First-principles data

Li2OsPtB2 [Fdd2] | DFT-PBE | volume 12.7 Å³/atom
orthorhombic SmCrSe3 (samarium chromium selenide) [Pnma] | DFT-r2SCAN | volume 21.6 Å³/atom
cubic palladium hydride [F-43m] | DFT-r2SCAN | volume 9.4 Å³/atom; vs experiment: PdH (Fm-3m): volume = 8.52 Å³/atom (diffraction)
KVTe2 [P21/m] | DFT-PBE | volume 29.5 Å³/atom
orthorhombic Cs2MgTiSe4 (cesium magnesium titanium selenide) [Fddd] | DFT-PBE | volume 37.8 Å³/atom
TbScO3 [Pnma] | DFT-PBE | volume 12.6 Å³/atom; vs experiment: volume = 12.39 Å³/atom (diffraction)
TlPO4 [I-4] | DFT-r2SCAN | volume 16.3 Å³/atom; vs experiment: TlPO4 (Cmcm): volume = 12.73 Å³/atom (diffraction)
tetragonal ThRhGe (thorium rhodium germanide) [I41md] | DFT-r2SCAN | volume 21.5 Å³/atom
cubic IRa2Sb [Fm-3m] | HSEsol | volume 39.9 Å³/atom
triclinic F3Fe2O [P-1] | r2SCAN+U | volume 11.5 Å³/atom
trigonal Ni2Al2Si (nickel aluminum silicide) [P3m1] | DFT-r2SCAN | volume 12.9 Å³/atom
Rb3Er(PO4)2 [P-3m1] | DFT-r2SCAN | volume 16.1 Å³/atom
hexagonal Li4HgAs2 (lithium mercury arsenide) [P63/mmc] | DFT-r2SCAN | volume 20.9 Å³/atom
tetragonal Lu2Cr2O7 (lutetium chromium oxide) [I41/a] | r2SCAN+U | volume 10.8 Å³/atom
orthorhombic Rb2NiP2 (rubidium nickel phosphide) [Cmcm] | r2SCAN+rVV10 | volume 26.8 Å³/atom
hexagonal BClNa4O3 [P-6m2] | DFT-PBE | volume 15.9 Å³/atom
monoclinic Br2Cl4TcV [C2] | r2SCAN+U+rVV10 | volume 24.4 Å³/atom
hexagonal strontium cobaltite | DFT-r2SCAN | volume 11.7 Å³/atom; vs experiment: SrCoO3 (Pm-3m): volume = 11.23 Å³/atom (diffraction)
orthorhombic BaCaMn2O6 (barium calcium manganese oxide) [C2221] | r2SCAN+U | volume 12.0 Å³/atom
triclinic BaO6PbSeSi [P1] | DFT-r2SCAN | volume 16.4 Å³/atom
tetragonal stannane [I4/mmm] | rev-vdW-DF2 | volume 11.6 Å³/atom
KBiSI2 [P21/m] | DFT-r2SCAN | volume 37.5 Å³/atom
monoclinic potassium azide [C2/m] | r2SCAN+rVV10 | volume 15.9 Å³/atom; vs experiment: KN3 (I4/mcm): volume = 16.62 Å³/atom (diffraction)
hexagonal LiYBr2 (lithium yttrium bromide) [P63/mmc] | DFT-r2SCAN | volume 22.9 Å³/atom